DFT results

With r²SCAN, we obtain for Cs₂NaCdF₆ [Fm3̄m] (ε_biax = +3.6% in the (001) plane) (remark: without LO-TO splitting) a top zone-centre optical mode of 425 cm^-1. With r2SCAN+rVV10, we obtain for TaNi₂Si₂ [I4/mmm] a volume per atom of 12.6 Å3/atom. Calculations on Ca₆S₅Se [C2/m] (under 8 GPa pressure) with HISS yield a calculated band-gap energy of 3.50 eV. With r2SCANh, we obtain for titanium nitride iodide [P4/nmm] a calculated band-gap energy of 1.07 eV. With r²SCAN, we obtain for PbZn₃TeSe₃ [Pm] a lowest ω_opt(Γ) (< 0 if imaginary) of 37.92 cm^-1. Calculations on HfV₃P₂ [I4mm] (ε_biax = +1.5% in the (110) plane) with r²SCAN yield a unit-cell edge length a of 3.567 angstrom, a lattice constant c of 13.47 angstrom, a crystallographic density Dx of 7.623 g/cm3, a mean nearest-neighbor separation of 2.517 angstrom, a shortest bond length from Hf to its first coordination sphere of 2.544 angstrom and a first-shell Hf bond distance (max.) of 2.631 angstrom. Calculations on Li2LaAlO4 [I-42m] (+2.4% biaxial strain in the (110) plane) with GGA-PBEsol yield an E(ε) − E(0) of 6.252 meV/atom and an average in-plane stress (tensile positive) of 3.587 GPa. Calculations on Rb₃AuI₂ [Immm] with HSE yield a unit-cell edge length a of 5.195 angstrom, a unit cell dimension b of 7.370 angstrom, a lattice constant c of 15.61 angstrom, a crystallographic density Dx of 3.931 g/cm3 and a mean nearest-neighbor separation of 3.650 angstrom. Calculations on Ag₂CdPbTe₄ [I4̄2m] with DFT-LDA yield a DOS near EF (about ±0.2 eV) of 0.226 states/eV per atom, a G_Hill of 12.34 GPa, a Young's modulus (Voigt–Reuss–Hill average) of 34.04 GPa, a C11 of 57.24 GPa, a C12 of 42.02 GPa and a C13 of 42.18 GPa. Calculations on diamond-cubic Ge [Fd-3m] with DFT-LDA yield a volume per atom of 22.6 Å3/atom. Experiment gives it a volume of 22.64 Å³/atom (298 K, diffraction). Calculations on digallium pentatelluride [I4/m] (ε_biax = -2.4% in the (001) plane) with HSE yield a calculated lowest direct band-gap energy E_dir of 1.508 eV. Experimentally, Ga2Te5 (I4/m) has a smallest direct gap of 1.36 eV (film, optical absorption corrected for scattering). Calculations on Ni₃O₄ [Cmmm] with r²SCAN (remark: not the ground state; doubtful) yield a volume per atom of 9.4 Å3/atom. Calculations on Nb2Ru [I4/mmm] with HSE yield a DOS near EF (about ±0.2 eV) of 0.560 states/eV per atom, an average vF of 5.475 10⁵ m/s, a G_Hill of 71.52 GPa, a Young's modulus (Voigt–Reuss–Hill average) of 195.1 GPa, a C11 of 338.1 GPa and a C12 of 245.5 GPa. With optPBE-vdW, we obtain for Sr₃Sc₂O₆ [I4/mmm] a volume per atom of 15.4 Å3/atom. With rVV10, we obtain for YHCl₂ [P6₃/mmc] a volume per atom of 19.7 Å3/atom. With r²SCAN, we obtain for Mg₂Zn₂SO₃ [Cm] an ε(0) of 8.0. Calculations on RuRhInSn [F4̄3m] with GGA-PBEsol yield a C44 of 70.71 GPa, a Hill-averaged Poisson ratio of 0.360, a polycrystalline longitudinal elastic wave velocity vl of 4.796 km s⁻¹, a polycrystalline shear wave velocity of 2.240 km s⁻¹ and an elastic-constant Debye temperature TD of 296.3 K. Calculations on MgZr₂O₅ [Cmcm] with r2SCAN+D3(BJ)-ATM yield a formation enthalpy of -3.53 eV/atom. With r2SCAN+rVV10, we obtain for MgZn₅ [P6̄m2] (same cell size and shape as MgAl₅) a DOS near EF (about ±0.2 eV) of 0.280 states/eV per atom. Calculations on ordered ZrPTe₀.₅Se₀.₅ [Imm2] with MACE-MPA-0 (machine-learned potential) yield a volume per atom of 20.8 Å3/atom. With B3PW91, we obtain for As2SnSe5 [P1] a calculated lowest direct band-gap energy E_dir of 2.235 eV. With HSE, we obtain for LiAgAl₂Te₄ [I4̄2m] a volume per atom of 30.1 Å3/atom. Calculations on AgGaSeTe [Cc] (under 3 GPa pressure) with HSE yield a calculated band-gap energy of 1.42 eV. With r2SCAN+D3(BJ), we obtain for H₆O₂ICl [R3m] (ε_biax = -2% in the (0001) plane) (remark: without LO-TO splitting) a top zone-centre optical mode of 3028 cm^-1. With r2SCAN+D3(BJ), we obtain for SrSnSeO6 [P312] a formation enthalpy of -1.73 eV/atom. With r²SCAN, we obtain for Mg₅CdO₆ [P2/m] (remark: without LO-TO splitting) a top zone-centre optical mode of 646 cm^-1. With SG4, we obtain for ordered Ge₀.₅Si₃.₅C [R3m] a DOS near EF (about ±0.2 eV) of 0.136 states/eV per atom. Calculations on VF2Cl2 [P2/c] (at 6 GPa) with HSE06+D3(BJ) yield a maximum atom-resolved spin moment of 1.023 μ_B. Calculations on ScHfP₂ [R3̄m] with LAK yield a volume per atom of 18.6 Å3/atom. With HSE, we obtain for Mg2ZnS3 [Cc] a calculated lowest direct band-gap energy E_dir of 4.069 eV. Calculations on Rb₃YBr₆ [R3̄] (same cell size and shape as Rb₃ScBr₆) with r²SCAN yield a mean nearest-neighbor separation of 2.948 angstrom and an Y-site bond length averaged over the 6 nearest neighbours of 2.779 angstrom. Calculations on Ti₃Mo₃Ge₂Si [P6̄2m] with MS-PBEl yield a formation enthalpy of -0.54 eV/atom.